{"compound": "Ge4Ni", "space_group": "R-3m", "method": "r²SCAN", "volume [Å³/atom]": 18.8}
{"compound": "Al2N4NiZr", "space_group": "Pmn2_1", "method": "r²SCAN", "magnetisation [T]": 0.00, "lead of parallel spins over the best other order [meV per magnetic atom]": -69}
{"compound": "technetium(VI) oxide", "space_group": "P6/mmm", "method": "r²SCAN", "density [g/cm³]": 4.25, "energy above competing phases [meV/atom]": 62, "cohesive energy [eV/atom]": 5.08, "states at Fermi level [per eV per atom]": 0.51}
{"compound": "Al3As8Ba3Fe3Li5NaP", "space_group": "Pmmn", "method": "r²SCAN", "largest atomic moment [μB]": 2.84, "magnetisation [T]": 0.00, "size of the spin polarisation at Fermi level [%]": 0.00, "lead of parallel spins over the best other order [meV per magnetic atom]": -347.9}
{"compound": "Gd2O5Ru", "space_group": "P4_2/m", "method": "r²SCAN", "remark": "the magnetic order is undecided", "largest atomic moment [μB]": 6.83, "magnetisation [T]": 0.00, "lead of parallel spins over the best other order [meV per magnetic atom]": -11}
{"compound": "FeLa2RhTe6", "space_group": "P2_1/c", "method": "r2SCAN+rVV10", "formation energy [eV/atom]": -1.04}
{"compound": "Fe3O8Sr2Y", "space_group": "P4/mmm", "method": "HSE", "calculated band gap [eV]": 2.34}
{"compound": "Ge2N4Zr", "space_group": "Pnma", "method": "r²SCAN", "net magnetic moment [μB/atom]": 0.00}
{"compound": "tetragonal tungstic oxide", "space_group": "P4/ncc", "method": "r2SCAN+rVV10", "formation energy [eV/atom]": -2.33, "experiment": "WO3 (P21/c): formation enthalpy = -842.9 kJ/mol"}
{"compound": "KMoO6P", "space_group": "Fddd", "method": "HSE", "calculated band gap [eV]": 4.42}
{"compound": "LaO6V3", "space_group": "P2_1/c", "method": "r2SCAN+U", "calculated band gap [eV]": 1.19}
{"compound": "MgFe2Ir4Al", "space_group": "I41/amd", "method": "r²SCAN", "density [g/cm³]": 14.07, "energy above competing phases [meV/atom]": -4, "cohesive energy [eV/atom]": 5.88, "states at Fermi level [per eV per atom]": 0.16}